Calculated properties

Compound; Symmetry; Case; experiment; Method; Remark; Result
calcium gallium germanide (Ca₄Ga₃Ge); Pmm2, no. 25; -; -; LAK; -; density of states within about 0.2 eV of the Fermi level 0.546 states/eV per atom
Pb₄GeS₂Se₃; R3̄m, no. 166; -1.5% biaxial strain in the (11-20) plane; -; HISS; -; calculated smallest direct gap 0.735 eV
Sc₄CSeS; Imma, no. 74; -; -; PET-MAD-S 1.6 (machine-learned potential); -; bulk modulus 82 GPa
zirconium platinum nickel germanide (Zr₃Pt₂NiGe₃); P3m1, no. 156; on the lattice of Ti3Pt2NiGe3; -; r2SCAN; -; hole mass (harmonic mean over directions) 0.548 m_e
4H-Ge; P6₃/mmc, no. 194; +3% uniaxial strain along [0001]; -; PBEsol; -; "energy relative to the unstrained cell 8.618 meV/atom; uniaxial stress, positive in tension 4.009 GPa"
Zn₃Be₃SeTe₅; P3m1, no. 156; -; -; SCAN+rVV10; -; volume 24 Å³ per atom
Ga₂Al₂S₅Se; C2, no. 5; -1.5% biaxial strain in the (001) plane; -; HSE06; -; volume 18 Å³ per atom
thallium manganese bromide (TlMnBr₃); Pm3̄m, no. 221; -; -; HSE06; -; calculated band gap 4.3 eV
Rh₂Fe₂Ba₂As₃P; C2, no. 5; at 4.5 GPa; -; MACE-MPA-0 (machine-learned potential); -; volume 19 Å³ per atom
yttrium boride (YB₆); Pm3̄m, no. 221; -; Young's modulus = 383 GPa; PBEsol; -; "density of states within about 0.4 eV of the Fermi level 0.124 states/eV per atom; shear modulus (Hill average) 82.83 GPa; Young's modulus (Hill average) 215.1 GPa; Poisson's ratio (Hill average) 0.298; longitudinal speed of sound in a polycrystal 8.739 km/s; transverse speed of sound in a polycrystal 4.686 km/s"
Bi₄Ca₄O₈IBr₃; Cm, no. 8; -1.5% biaxial strain in the (010) plane; -; r2SCAN; -; "hole mass (harmonic mean over directions) 1.715 m_e; energy relative to the unstrained cell 3.205 meV/atom; mean in-plane stress, positive in tension -1.494 GPa"
Al₆In₂As₇P; P3m1, no. 156; -; -; PBEsol; -; mean electron effective mass 0.09 electron masses
Ge₂SnSiO₈; Pmmm, no. 47; +1% uniaxial strain along [001]; -; PBEsol; -; mean electron effective mass 0.24 electron masses
YScCO; P63mc; -; -; HSE06; -; calculated band gap 2.2 eV
Sr2IrGe; R3m; -; -; r2SCAN; -; bulk modulus 29 GPa
scandium aluminum gallium nitride (Sc₂AlGaN₄); Pm, no. 6; at 10 GPa; -; PET-MAD-S 1.6 (machine-learned potential); -; volume 11 Å³ per atom
SiSe2; Ibam; +0.75% uniaxial strain along [100]; -; HSE06+D3; -; longest distance from Si to its first shell of neighbours 2.275 Å
Li2AlGaSe4; I-4; -; -; PBEsol+SOC; -; mean electron effective mass 0.25 electron masses
intermetallic CoIn₄Cu₅; P3m1, no. 156; on the lattice of CoAg4Cu5; -; PBEsol; doubtful; spin polarisation near the Fermi level -31.87 %
intermetallic TiRuNi₃Ga₃; Amm2, no. 38; -; -; MACE-MPA-0 (machine-learned potential); -; "shear modulus (Hill average) 44.24 GPa; Young's modulus (Hill average) 121.9 GPa; Poisson's ratio (Hill average) 0.378; longitudinal speed of sound in a polycrystal 5.146 km/s; transverse speed of sound in a polycrystal 2.282 km/s; elastic Debye temperature 325.6 K"
yttrium scandium germanide (YScGe); I4/mmm, no. 139; on the lattice of YNbGe; -; r2SCAN; -; "mean distance to the nearest neighbour 2.878 Å; mean distance from the Sc site to its 8 nearest neighbours 2.846 Å"
SrSn2Se3; Immm; -; -; PET-OMAD-S (machine-learned potential); without LO-TO splitting; highest zone-center phonon frequency 173 cm⁻¹
PdSe2; Pa-3; +3.6% shear strain between [110] and [001]; -; PET-OMat-S (machine-learned potential); -; "energy relative to the unstrained cell 1.485 meV/atom; shear stress 0.667 GPa"
lead titanium oxide (PbTiO₃); Amm2, no. 38; -; PbTiO3 (P4mm): volume = 12.66 Å³/atom (90 K, diffraction); WC; -; volume 12 Å³ per atom